Simulation summary

At the PET-OMAD-S (machine-learned potential) level, tetragonal lithium oxide (Li2O) [P4_2/mnm] shows a volume per atom of 9 Å3/atom. When Li2O (Fm-3m) is measured, the volume is 8.26 Å³/atom (diffraction).
According to SCAN, Sc2BiSbSe2 [P4mm] (remark: doubtful: it includes the strain energy of another functional's geometry) has an excess enthalpy over a mechanical mixture of P4/nmm ScSbSe and P4/nmm ScBiSe of 3.985 meV per atom.
At the DD-RSH-CAM+SOC level, tetragonal rhodium niobium oxide (RhNbO4) [I4_1md] shows a calculated band gap E_g of 3.2 eV.
At the r²SCAN level, cubic Li-Y-Au-In compound LiYAuIn [F-43m] shows a volume per atom of 20 Å3/atom.
According to PET-OMat-S (machine-learned potential), L21 AlCo2Ti has a wavenumber of the lowest-lying optical phonon at the Brillouin zone centre (negative if imaginary) of 219.6 cm⁻¹.
At the MACE-MPA-0 (machine-learned potential) level, rhombohedral scandium magnesium oxide (Sc2MgO4) [R3m] shows a volume per atom of 12 Å3/atom.
According to WC, trigonal calcium zinc arsenide (CaZn2As2) [P-3m1] (biaxial ε_∥ = -3%, (0001) plane) (remark: doubtful) has an effective mass of electrons of 0.30 m_0.
At the GGA-PBEsol level, tetragonal SnGeSi4 [I-4m2] shows a G_VRH of 50.30 GPa, a Hill-averaged Young's modulus of 124.1 GPa, a C11 of 152.6 GPa, a C12 of 27.72 GPa and a C13 of 52.40 GPa.
According to GGA-PBEsol, cubic Ag-Ni-Sn compound AgNi4Sn [F-43m] has a K_0 of 169 GPa.
At the MS1 level, monoclinic lanthanum yttrium thallium sulfide (LaYTl2S4) [P2/m] (biaxial ε_∥ = +0.8%, (001) plane) shows a volume per atom of 28 Å3/atom.
At the GGA-PBEsol level, orthorhombic vanadium niobium tantalum carbide (VNb2TaC4) [Pmmm] (remark: without LO-TO splitting) shows a top zone-centre optical mode of 700 cm⁻¹.
At the SOGGA level, Al4PAs2Sb [R3m] shows a wavenumber of the lowest-lying optical phonon at the Brillouin zone centre (negative if imaginary) of 44.83 cm⁻¹.
According to DD-PBE0, monoclinic potassium gold chloride (K5AuCl4) [C2/m] has a calculated band gap E_g of 5.5 eV.
According to PET-OMat-S (machine-learned potential), moganite (SiO2) [C2/c] has a volume per atom of 14 Å3/atom. Experimentally, it has a volume of 12.67 Å³/atom (298 K, diffraction).
At the RS-DDH level, cubic cesium sodium lutetium iodide (Cs2NaLuI6) [Fm-3m] shows a calculated band gap E_g of 5.4 eV.
According to GGA-PBEsol, cubic In-Al-Sn compound InAl2Sn [Fm-3m] (in the InGa2Sn lattice) has an orientationally averaged unscreened plasma frequency of 11.21 eV and a product of resistivity and electron mean free path, averaged over directions of 6.012 10⁻¹⁶ Ω m².
At the r2SCAN+D3(BJ) level, trigonal SnHf2S4Se2 [P-3m1] shows an effective mass of electrons of 0.50 m_0.
According to HSE, triclinic AlInCu2Te2Se2 [P1] has a wavenumber of the lowest-lying optical phonon at the Brillouin zone centre (negative if imaginary) of 57.44 cm⁻¹.
At the AM05 level, tetragonal Pd-Cu-Ga compound PdCuGa2 [P4/mmm] shows an electronic DOS in a window of about ±0.2 eV centered on the Fermi energy of 0.231 states/eV per atom and a Fermi-surface average of v_F of 10.54 10⁵ m/s.
At the GFN1-xTB (tight binding) level, tetragonal TiSi3C4 [P-4m2] shows a θ_D from elastic constants of 754.1 K.
According to GGA-PBEsol, monoclinic cesium potassium cobalt selenide (Cs2KCo3Se6) [C2/m] (biaxial ε_∥ = -1.2%, (100) plane) (remark: without LO-TO splitting) has a top zone-centre optical mode of 271 cm⁻¹.
At the PET-MAD-S 1.6 (machine-learned potential) level, tetragonal Ti-Rh compound Ti2Rh [I4/mmm] (biaxial ε_∥ = +1%, (100) plane) shows a wavenumber of the lowest-lying optical phonon at the Brillouin zone centre (negative if imaginary) of 179.1 cm⁻¹.
According to PBEsol+SOC, tetragonal cerium silver oxide (CeAgO) [P4/nmm] has an electronic DOS in a window of about ±0.2 eV centered on the Fermi energy of 2.159 states/eV per atom, a maximum site-projected spin moment of 0.616 Bohr magnetons and a maximum absolute m_orb over all atomic sites of 0.547 Bohr magnetons.
According to SevenNet-l3i5 (machine-learned potential), tetragonal Nb-Ru-Cu compound Nb3Ru4Cu [I4/mmm] (biaxial ε_∥ = -1.2%, (001) plane) has a volume per atom of 15 Å3/atom.